Calculated properties

Q: What does SevenNet-l3i5 (machine-learned potential) give for TiPt3Al5 [#44]?
A: The cell volume per atom is 17.8 Å³ per atom.

Task: estimate the PET-MAD-S 1.6 (machine-learned potential) result for HfTi2PdNi3P4 [#6].
Answer: cell volume per atom 14.2 Å³ per atom

Q: What does DFT (r2SCAN) give for Cd7STe6 [I-4m2]?
A: The cell volume per atom is 33.7 Å³ per atom.

Q: What does DFT (PBEsol) give for Ni3Ir4 [I4/mmm]?
A: The cell volume per atom is 12.6 Å³ per atom.

Q: What does PET-OMAD-S (machine-learned potential) give for Au2AgCu2Zn2 [#12]?
A: The cell volume per atom is 14.3 Å³ per atom.

Task: estimate the DFT (r2SCAN) result for ordered GaSb0.25As0.75 [#8] (uniaxial strain ∥ [001]: +3%).
Answer: cell volume per atom 24.7 Å³ per atom

Q: What does DFT (PBEsol) give for MgYNi4 [#216] (uniaxial strain ∥ [110]: -1%)?
A: The cell volume per atom is 13.7 Å³ per atom.

Task: estimate the DFT (r2SCAN) result for Cs2TiF2Br4 [#12].
Answer: cell volume per atom 32.8 Å³ per atom

Task: estimate the DFT (r2SCAN) result for La2Ni2O7 [Fd-3m].
Answer: cell volume per atom 12.1 Å³ per atom

Q: What does PET-OMat-S (machine-learned potential) give for MnFe2PtPd2 [P2/m] (remark: not the ground state)?
A: The cell volume per atom is 14.2 Å³ per atom.

Q: What does DFT (r2SCAN) give for Zr3PtNiZnAl3 [P-6]?
A: The cell volume per atom is 17.0 Å³ per atom.

Q: What does SevenNet-0 (machine-learned potential) give for ordered Ga1.25Al0.75NAs [#160]?
A: The cell volume per atom is 16.6 Å³ per atom.

Task: estimate the BEEF-vdW result for Co7Si [#225].
Answer: cell volume per atom 10.9 Å³ per atom

Q: What does DFT (PBEsol) give for K2TeF2Cl4 [#139]?
A: The cell volume per atom is 25.3 Å³ per atom.

Q: What does DFT (r2SCAN) give for PbMgSe2 [#26]?
A: The cell volume per atom is 31.6 Å³ per atom.

Q: What does DFT (r2SCAN) give for Ru2Co8In5Ga [I4/mmm]?
A: The cell volume per atom is 14.2 Å³ per atom.

Task: estimate the MEAM (force field) result for tetrataenite (NiFe) (uniaxial strain ∥ [110]: +2.25%).
Answer: cell volume per atom 11.6 Å³ per atom
In the lab, unstrained NiFe (P4/mmm) shows a volume of 11.49 Å³/atom (diffraction).

Q: What does r2SCAN+D3(BJ)-ATM give for ZnGaAsS [#160] ((0001)-plane biaxial strain: +0.8%)?
A: The cell volume per atom is 21.3 Å³ per atom.

Task: estimate the DFT (PBEsol) result for Cr3Se4 [#2] ((001)-plane biaxial strain: -1.5%).
Answer: cell volume per atom 17.5 Å³ per atom

Task: estimate the PET-OMAD-S (machine-learned potential) result for CuTi2Sb3 [#115].
Answer: cell volume per atom 19.2 Å³ per atom
As measured, it has a volume of 22.18 Å³/atom (diffraction).

Task: estimate the DFT (PBEsol) result for W4Ru5Al [#123].
Answer: cell volume per atom 14.3 Å³ per atom

Task: estimate the DFT (r2SCAN) result for HfRu4Ge3 [#47].
Answer: cell volume per atom 14.4 Å³ per atom

Task: estimate the SevenNet-0 (machine-learned potential) result for Mg3Pt2Al4 [#12].
Answer: cell volume per atom 17.0 Å³ per atom

Q: What does PET-MAD-S 1.6 (machine-learned potential) give for KSbSeTe [#160]?
A: The cell volume per atom is 32.8 Å³ per atom.